Simulation summary

rocksalt tin selenide [Fm-3m, cubic]; rev-vdW-DF2; energy of formation: -0.48 eV/atom; vs measured: SnSe (Pnma): formation enthalpy = -88.6 kJ/mol
cubic bismuth ferrite; PBEsol (remark: doubtful); density: 9.379 g/cm³; vs measured: BiFeO3 (R3c): density = 8.4 g/cm³
sodium peroxide (NaO) [P-62m, hexagonal]; LAK; energy of formation: -1.33 eV/atom; vs measured: formation enthalpy = -510.9 kJ/mol for Na2O2 (298 K)
L11 NiCu, at 4.5 GPa; PBE (remark: doubtful); density of states within about 0.2 eV of the Fermi level: 0.860 states/eV per atom
GdLaRu4Si4 [Cmmm, orthorhombic], +0.5% biaxial strain in the (010) plane; MACE-MPA-0 (machine-learned potential); energy relative to the unstrained cell: 0.745 meV/atom; mean in-plane stress, positive in tension: 1.361 GPa
rutile MnF2 [P42/mnm]; SevenNet-l3i5 (machine-learned potential); volume: 13.8 Å³/atom; vs measured: volume = 13.10 Å³/atom (diffraction)
Ti3Ta3Al2C4 [P-3m1, trigonal], +0.8% biaxial strain in the (11-20) plane; PBE; volume: 13.3 Å³/atom
MgCd2S3 [P63mc, hexagonal], +2% biaxial strain in the (10-10) plane; HSE06@PBE; calculated band gap: 2.32 eV
Mg2Hg3Te5 [Imm2, orthorhombic], +1.5% shear strain between [100] and [010]; PBEsol; calculated smallest direct gap: 0.323 eV
AuIn4 [C2/m, monoclinic], +2% biaxial strain in the (100) plane, other dimensions held; PBE; density of states within about 0.2 eV of the Fermi level: 0.412 states/eV per atom
TiWCO [R3m, rhombohedral]; PET-MAD-S 1.6 (machine-learned potential); volume: 10.7 Å³/atom
LiGa [Fd-3m, cubic], on the lattice of LiAl; PBEsol+D3(BJ) (remark: without LO-TO splitting); top optical phonon: 358 cm-1
Ba3Pb2O7 [I4/mmm, tetragonal]; PBEsol; energy of formation: -1.95 eV/atom
CdZnSSe [P3m1, trigonal]; r2SCAN; lowest optical phonon at the zone centre (negative if imaginary): 28.33 cm⁻¹
NaCl-type aluminum arsenide; MACE-MPA-0 (machine-learned potential); energy of formation: -0.22 eV/atom; vs measured: AlAs (F-43m): formation enthalpy = -27.8 kcal/mol (298 K)
HfZrTiN3 [P3m1]; PBE; density of states within about 0.4 eV of the Fermi level: 0.338 states/eV per atom
Ge5Si [P3m1], +2.25% biaxial strain in the (11-20) plane; PBEsol; volume: 23.1 Å³/atom
Mg2Zn5O7 [Cm, monoclinic], +2.4% biaxial strain in the (001) plane, other dimensions held; rigid-ion Morse (force field); energy relative to the unstrained cell: 12.84 meV/atom; mean in-plane stress, positive in tension: 6.893 GPa
TcO3 [Pm-3m]; PET-MAD-S 1.6 (machine-learned potential); volume: 13.0 Å³/atom
β-titanium; PBEsol; volume: 16.5 Å³/atom; vs measured: volume = 17.68 Å³/atom (298 K, diffraction)
GeSiS2Se2 [C2, monoclinic], -0.5% uniaxial strain along [001]; PBEsol; mean electron mass: 0.52 m_e
RuMoCN [P3m1, trigonal]; SevenNet-l3i5 (machine-learned potential) (remark: without LO-TO splitting); top optical phonon: 724 cm-1
SnSiO4 [P21/c], -1% uniaxial strain along [100]; PET-OMAD-S (machine-learned potential); energy relative to the unstrained cell: 0.753 meV/atom; uniaxial stress, positive in tension: -2.463 GPa
HfZr3O8 [I-42m], +1.5% biaxial strain in the (001) plane; PBE (remark: doubtful); shortest distance from Hf to its first shell of neighbours: 2.097 Å; longest distance from Hf to its first shell of neighbours: 2.097 Å